Simulation summary

crystal, symmetry, case, theory, remark, room-temperature resistivity [μΩ-cm], expt.
intermetallic Ni2CuGa, I-4m2, -, PBEsol, -, 6.7, -
MgHfIr2, Fm-3m, -, PBEsol, doubtful, 8.3, -
Ga3NPAs, P3m1, under an applied pressure of 15 GPa, PBEsol, doubtful, 69.5, -
intermetallic SrAg3Ga2, P6/mmm, -, r2SCAN, -, 31.7, -
Ti2InC (titanium indium carbide), P63/mmc, -, r2SCAN, -, 11.9, resistivity = 20 μΩ cm (300 K)
Lu, P63/mmc, +2% biaxial strain parallel to (11-20), PBEsol, -, 42.5, "unstrained Lu (hcp, P63/mmc): resistivity = 60 μΩ cm (298 K)"
L12-ordered Pt3Cu, -, -, r2SCAN, -, 8.6, -
HfZr2B6 (hafnium zirconium boride), P6/mmm, -, r2SCAN, -, 5.2, -
ZrMo2N3 (zirconium molybdenum nitride), P-6m2, at the lattice parameters of ZrNb2N3, PBEsol, doubtful, 92.5, -
HfWSi (hafnium tungsten silicide), Fmmm, -, PBEsol, -, 44.2, -
intermetallic RuPt3, Pm-3m, -, PBEsol, -, 9.5, -
intermetallic Au2AgAl, P4/mmm, at the lattice parameters of Au2AgZn, r2SCAN, -, 6.3, -
intermetallic Zr3In, P63/mmc, at the lattice parameters of Ti3In, PBEsol, -, 47.3, -
intermetallic PtNiAl2, I-4m2, -, r2SCAN, -, 10.6, -
intermetallic YNi2Ga, P63/mmc, -, r2SCAN, -, 15.1, -
ordered W0.375Mo0.625, C2, -, PBEsol, -, 5.6, -
Zn2Sc2Zr, I4/mmm, -, PBEsol, doubtful, 46.6, -
LaCo2B2, I4/mmm, at 6 GPa, r2SCAN, -, 20.2, "LaCo2B2 (I4/mmm) at ambient pressure: resistivity = 70 μΩ cm (polycrystal, 300 K, DC four-probe)"
BaSrTa2O6, P4/mmm, +3.6% shear strain between [001] and [110], PBEsol, -, 9.5, -
intermetallic TaRu2Pt, I-4m2, -, r2SCAN, -, 19.2, -
Nb2N (niobium nitride), Pnnm, -, PBEsol, -, 18.0, "Nb2N (β, hexagonal close-packed, P63/mmc): resistivity = 142 μΩ cm"
Ti2TaNb3, P3m1, on the lattice of Ti2TaW3, PBEsol, -, 46.5, -
intermetallic HfCuSn, P-6m2, -, PBEsol, doubtful, 69.0, -
Sc2SbS, R-3m, -, r2SCAN, -, 40.3, -
Sc2IrAg, Fm-3m, -, r2SCAN, -, 11.9, -
RuNiGaMg, Pmmm, -, r2SCAN, -, 9.4, -
ZrNb2C2 (zirconium niobium carbide), R-3m, at the lattice parameters of TaNb2C2, PBEsol, -, 21.5, -
ZrNb2N3, P-6m2, -, PBEsol, -, 28.0, -
Hf3Mo2Pd, P4/mmm, -, PBEsol, -, 24.7, -
intermetallic ZrRuCoGa, F-43m, -, PBEsol, doubtful, 17.1, -
TaTi2N3 (tantalum titanium nitride), Amm2, -, r2SCAN, -, 75.8, -
TiZn2Ge (titanium zinc germanide), P4/mmm, -, r2SCAN, -, 9.9, -